Computed values

At the DFT-HSE06 level, a neutral interstitial Li atom in AuI4K5 (space group I4/mmm) (30-atom cell, from the pure elements) (remark: doubtful: it includes the strain energy of another functional's geometry) shows a formation energy of 1.15 eV.
According to r²SCAN+rVV10, a two-dimensional crystal of C2FKO6Pb2 (space group P6_3/mmc) (1 layer) has a calculated minimum direct band gap of 3.712 eV. Experiment gives bulk C2FKO6Pb2 (P63/mmc) a band gap of 3.9 eV (UV-vis absorption edge).